In experiments on Ni2Si (Pnma), the volume is 10.87 Å³/atom (diffraction).
Q: What does r2SCAN+D4 give for orthorhombic Ni2Si?
A: The V/N is 10.5 Å³/atom.

Task: estimate the rVV10 result for V2CAs MAX phase.
Answer: V/N 12.2 Å³/atom

As measured, BaDy2CuO5 (Pnma) has a volume of 13.81 Å³/atom (diffraction).
Task: estimate the RPBE result for BaDy2CuO5 in Pnma.
Answer: V/N 14.5 Å³/atom

Q: What does DFT (r2SCAN) give for orthorhombic PtLa in Cmcm?
A: The V/N is 25.3 Å³/atom.

In the lab, ReSi (P213) shows a volume of 13.61 Å³/atom (diffraction).
Q: What does revPBE give for FeSi-type ReSi?
A: The V/N is 13.9 Å³/atom.

Q: What does revPBE+D3 give for tetragonal Sn2ZnSr2OS6 in P-42_1m?
A: The V/N is 24.3 Å³/atom.

Measurements on Gd5Si3 (P63/mcm) find a volume of 25.19 Å³/atom (diffraction).
Task: estimate the PET-OMATPES (a learned potential that was trained on r2SCAN), at its own relaxed structure and not DFT's result for hexagonal Gd5Si3 in P6_3/mcm.
Answer: V/N 25.3 Å³/atom

In the lab, NiS2 (Pa-3) shows a volume of 15.33 Å³/atom (diffraction).
Task: estimate the rVV10 result for pyrite-type NiS2 in Pa-3.
Answer: V/N 15.5 Å³/atom

When In2CdO4 (Fd-3m) is measured, the volume is 13.75 Å³/atom (diffraction).
Q: What does rVV10 give for spinel In2CdO4 in Fd-3m?
A: The V/N is 14.6 Å³/atom.

In the lab, PdSn2 (I41/acd) shows a volume of 21.37 Å³/atom (diffraction).
Task: estimate the r2SCAN+D3 result for PdSn2 in I41/acd.
Answer: V/N 21.4 Å³/atom

Experimentally, Nb (Im-3m) has a volume of 18.07 Å³/atom (diffraction).
Task: estimate the SCAN result for body-centered cubic Nb.
Answer: V/N 17.9 Å³/atom

Measurements on CoF2 (P42/mnm) find a volume of 11.68 Å³/atom (diffraction).
Q: What does vdW-DF2 give for rutile CoF2?
A: The V/N is 12.5 Å³/atom.